Calculated properties

[DFT (PBEsol)] PtNb2 (I4/mcm): cell volume per atom = 17.3 Å^3/atom
[HSE06 hybrid DFT] B33 TiNi (Cmcm), under biaxial strain of -1.5% in the (001) plane: cell volume per atom = 13.2 Å^3/atom [experiment: unstrained TiNi (P21/m): volume = 13.70 Å³/atom (diffraction)]
[PBEsol+D3] SeICl (P1): cell volume per atom = 33.8 Å^3/atom
[HSE06 hybrid DFT] γ-Ni2SiO4, under biaxial strain of +0.8% in the (110) plane: cell volume per atom = 9.4 Å^3/atom [experiment: unstrained Ni2SiO4 (Fd-3m): volume = 9.30 Å³/atom (293 K, diffraction)]
[DFT (PBEsol)] NbTiGe (P-62m): cell volume per atom = 16.1 Å^3/atom
[PET-OMat-S+D3(BJ) (machine-learned potential)] 1T-HfSe2 (P-3m1), at a pressure of 3 GPa: cell volume per atom = 22.7 Å^3/atom
[HSE06 hybrid DFT] GaAlIn4N6 (Pm): cell volume per atom = 13.8 Å^3/atom
[OFR2] GaIr2Zr (I4/mmm): cell volume per atom = 15.6 Å^3/atom
[DFT (PBEsol)] ZnO (I4/m): cell volume per atom = 14.0 Å^3/atom [experiment: ZnO (P63mc): volume = 11.90 Å³/atom (293 K, diffraction)]
[PET-MAD-S 1.6 (machine-learned potential)] AlGaN2 (Pmmn), at a pressure of 2 GPa: cell volume per atom = 8.7 Å^3/atom
[rVV10] SnSTe (C2/m), under biaxial strain of -1.6% in the (100) plane: cell volume per atom = 29.0 Å^3/atom
[DFT (PBEsol)] Pb5S4Te (R-3m), under biaxial strain of +1% in the (11-20) plane: cell volume per atom = 27.4 Å^3/atom
[HSE06 hybrid DFT] MgCdSi2As4 (I-4): cell volume per atom = 23.7 Å^3/atom
[r²SCAN+SOC] Ga3InP2Sb2 (P3m1), under biaxial strain of -1.5% in the (0001) plane: cell volume per atom = 25.2 Å^3/atom
[vdW-DF] FeCrV2 (Fm-3m): cell volume per atom = 12.3 Å^3/atom
[GFN1-xTB (tight binding)] Pd, under biaxial strain of +1.6% in the (110) plane: cell volume per atom = 16.0 Å^3/atom [experiment: unstrained Pd (Fm-3m): volume = 14.71 Å³/atom (diffraction)]
[DFT (PBEsol)] VLaNaO4 (P4/nmm) (remark: not the ground state): cell volume per atom = 12.6 Å^3/atom
[N12] CdIr2Y2 (Immm): cell volume per atom = 20.9 Å^3/atom
[HSE06 hybrid DFT] AlRu3W2 (P4/mmm): cell volume per atom = 14.1 Å^3/atom
[SevenNet-l3i5 (machine-learned potential)] Li6OTe2 (P-3m1): cell volume per atom = 17.2 Å^3/atom
[HSE06 hybrid DFT] HfSc2N2 (Immm): cell volume per atom = 13.9 Å^3/atom
[HISS+SOC] PbSn3Co2 (Fmm2), at a pressure of 2 GPa: cell volume per atom = 17.6 Å^3/atom
[DFT (PBEsol)] IrKCs2Br6 (Fm-3m): cell volume per atom = 34.0 Å^3/atom
[HSE06 hybrid DFT] Sn5Si2C (Cmm2): cell volume per atom = 25.3 Å^3/atom
[r2SCAN meta-GGA] Al4CdO7 (C2/c): cell volume per atom = 12.2 Å^3/atom
[r2SCAN meta-GGA] NaBrCl2 (P63/mmc): cell volume per atom = 29.8 Å^3/atom
[PET-OMAD-S+D3(BJ) (machine-learned potential)] MgZn5Se6 (Pmm2): cell volume per atom = 22.2 Å^3/atom
[r2SCAN meta-GGA] TaSbO5 (P4/nmm): cell volume per atom = 14.0 Å^3/atom
[DFT (PBEsol)] SnMgNa2Se4 (I-4), at a pressure of 2 GPa: cell volume per atom = 25.7 Å^3/atom
[r2SCAN meta-GGA] K2CN2 (C2/m): cell volume per atom = 17.9 Å^3/atom
[DFT (PBEsol)] Mg2ZrO4 (Pbam): cell volume per atom = 11.4 Å^3/atom
[r2SCAN meta-GGA] PtNi3Ti (Cm): cell volume per atom = 12.4 Å^3/atom